Computed values

[r²SCAN] Ta₆Co₇ μ phase: formation enthalpy = -0.13 eV atom⁻¹
[PBE] V₂Ga₅ in P4/mbm, no. 127: formation enthalpy = -0.23 eV atom⁻¹; vs measured: formation enthalpy -116 kJ/mol (powder, 298 K, direct synthesis calorimetry)
[r²SCAN] PrMg₆Pt₃ in Amm2, no. 38: formation enthalpy = -0.66 eV atom⁻¹
[PBE] L12 Pd₃Pt: formation enthalpy = -0.02 eV atom⁻¹
[r²SCAN] YZrGe in P4/nmm, no. 129: formation enthalpy = -0.81 eV atom⁻¹
[r2SCAN0] K₂LiAlF₆ in P6₃mc, no. 186: formation enthalpy = -3.56 eV atom⁻¹
[r2SCAN+rVV10] CsNaCu₂Se₄ in P-42₁m, no. 113: formation enthalpy = -0.56 eV atom⁻¹
[r²SCAN] Gd₂MgAl₂ in P4/mbm, no. 127: formation enthalpy = -0.34 eV atom⁻¹
[PBE] Lu₄Ir₇Ge₆ in Im-3m, no. 229: formation enthalpy = -0.84 eV atom⁻¹
[r2SCAN+U] NdMnReO₆ in P312, no. 149: formation enthalpy = -2.44 eV atom⁻¹
[r2SCAN+D4] LiAsTeS in P21/m: formation enthalpy = -0.59 eV atom⁻¹
[r²SCAN] CuSi4P3 in Cc: formation enthalpy = -0.20 eV atom⁻¹
[r²SCAN] In3PH2Te3 in P1: formation enthalpy = -0.26 eV atom⁻¹
[PBE] KPbAs in P6₃mc, no. 186: formation enthalpy = -0.34 eV atom⁻¹
[r²SCAN] BiCuO₃ in R3c, no. 161: formation enthalpy = -0.92 eV atom⁻¹
[r²SCAN] Ba3FeO5 in Ibam: formation enthalpy = -2.52 eV atom⁻¹
[r²SCAN] Ba₇Sb₂ in P4/mmm, no. 123, non-spin-polarized: formation enthalpy = -0.70 eV atom⁻¹
[r²SCAN] YCo₄B₄ in P4₂/nmc, no. 137: formation enthalpy = -0.42 eV atom⁻¹
[r²SCAN] GdScTa₂B₆ in Pmc2₁, no. 26: formation enthalpy = -0.71 eV atom⁻¹
[r²SCAN] V5Cr2C5 in C2/m: formation enthalpy = -0.44 eV atom⁻¹
[r²SCAN] Ba₂GdAlO₅ in P2₁/m, no. 11: formation enthalpy = -3.30 eV atom⁻¹
[r2SCAN+rVV10] Pb₂GeS₄ in P2₁/c, no. 14: formation enthalpy = -0.57 eV atom⁻¹
[PBE] CeMgF₆ in Fm-3m, no. 225: formation enthalpy = -3.64 eV atom⁻¹
[HSE06] RbCrCl₃ in Cmcm, no. 63: formation enthalpy = -1.74 eV atom⁻¹
[HSE06] Sr₂CuTaO₆ in I4/m, no. 87: formation enthalpy = -2.41 eV atom⁻¹
[r²SCAN] PaPtSn in F-43m: formation enthalpy = -0.86 eV atom⁻¹
[r²SCAN] RbK₂BO₃ in Pmmn, no. 59: formation enthalpy = -1.84 eV atom⁻¹
[r²SCAN] CaPd2AuBi in P4/nmm: formation enthalpy = -0.47 eV atom⁻¹
[r2SCAN+rVV10] CsLi₃Hg₂S₄ in Cmme, no. 67: formation enthalpy = -1.00 eV atom⁻¹
[r²SCAN] PbTeBr₆ in R-3, no. 148: formation enthalpy = -0.61 eV atom⁻¹
[vdW-DF-cx] La₂RhRuI₂ in P-3m1, no. 164: formation enthalpy = -0.87 eV atom⁻¹
[r²SCAN] Cs2Zn2(SO4)3 in P1: formation enthalpy = -1.73 eV atom⁻¹